Calculations on C15 Rh2Lu in Fd-3m with r²SCAN+rVV10 yield a magnetic moment per atom of 0.00 μB per atom.

With r²SCANh, we obtain for Nb2K3AsSe11 in Cc (lattice parameters and atomic positions from r2SCAN+rVV10) a calculated bandgap energy of 1.96 eV.

In the lab, Mn4Be3Si3O12S (P-43n) shows a bulk modulus of 111 GPa (helvite, single crystal, single-crystal compression). With optB88-vdW, we obtain for Mn4Be3Si3O12S in P-43n a compression modulus of 116 GPa.

Experimentally, GaAgO2 (Pna21) has a volume of 13.59 Å³/atom (293 K, diffraction). Calculations on delafossite GaAgO2 in R-3m with optB88-vdW yield a volume per atom of 12.3 Å3/atom.

Calculations on AlB2-type HfB2 in P6/mmm with rVV10 yield an elastic constant C33 of 437 GPa, an elastic constant C44 of 256 GPa and an elastic constant C66 of 259 GPa.

With PBE+D3, we obtain for CeNi2Al3 in P6/mmm a volume per atom of 15.8 Å3/atom.

As measured, Bi4Ge3O12 (I-43d) has a = 10.52 Å. Calculations on Bi4Ge3O12 in I-43d with rev-vdW-DF2 yield a unit-cell edge length a of 10.557 Å.

Calculations on Ca4LaO(BO3)3 in Cm with HSE06+D3 yield a calculated bandgap energy of 6.18 eV.